Computed values

SCAN gives B1 magnesia a cell volume per atom of 9.3 Å3/atom. When it is measured, the volume is 9.33 Å³/atom (298 K, diffraction).